DFT results

| Formula | Symmetry | Functional | V/N [Å³/atom] | observed |
|---|---|---|---|---|
| α-magnesium chloride | R-3m | PBE+D3(BJ) | 22.0 | volume 21.88 Å³/atom (diffraction) |
| MgCd2ZnTe4 | I-4 | DFT (PBEsol) | 32.3 | - |
| WMo$_{2}$ | I4/mmm | DFT (PBEsol) | 15.4 | - |
| Al2AsP | P-4m2 | PET-MAD-S 1.6 (machine-learned potential) | 21.7 | - |
| anti-CdI2-type tantalum hemicarbide | - | DFT (PBEsol) | 13.6 | volume 13.77 Å³/atom (293 K, diffraction) |
| α-quartz GeO2 | P3221 | DFT (r2SCAN) | 13.6 | volume 13.53 Å³/atom (diffraction) |
| BeZnO$_{2}$ | P3m1 | SevenNet-l3i5 (machine-learned potential) | 9.6 | - |
| HfTiGeSi$_{3}$ | C2 | PET-OMat-S (machine-learned potential) | 15.7 | - |
| titanium monoselenide | Pnma | DFT (PBEsol) | 16.8 | volume 17.56 Å³/atom (diffraction) |
| Ba$_{2}$ZnO$_{3}$ | C2/c | rigid-ion Morse (force field) | 17.5 | volume 17.36 Å³/atom (diffraction) |
| molybdenum diphosphide | C2/m | SevenNet-l3i5 (machine-learned potential) | 14.9 | - |
| Ba$_{2}$SrCaTi$_{4}$O$_{12}$ | I4/mmm | rigid-ion Morse (force field) | 12.3 | - |
| WMoN$_{2}$ | Imm2 | DFT (PBE) | 10.3 | - |
| MgCdTe$_{2}$ | R3m | DFT (PBE) | 35.3 | - |
| α-tungsten diphosphide | - | MACE-MPA-0 (machine-learned potential) | 14.9 | volume 14.60 Å³/atom (diffraction) |
| rock-salt magnesium oxide | - | DFT (PBE) | 9.6 | volume 9.35 Å³/atom (300 K, diffraction) |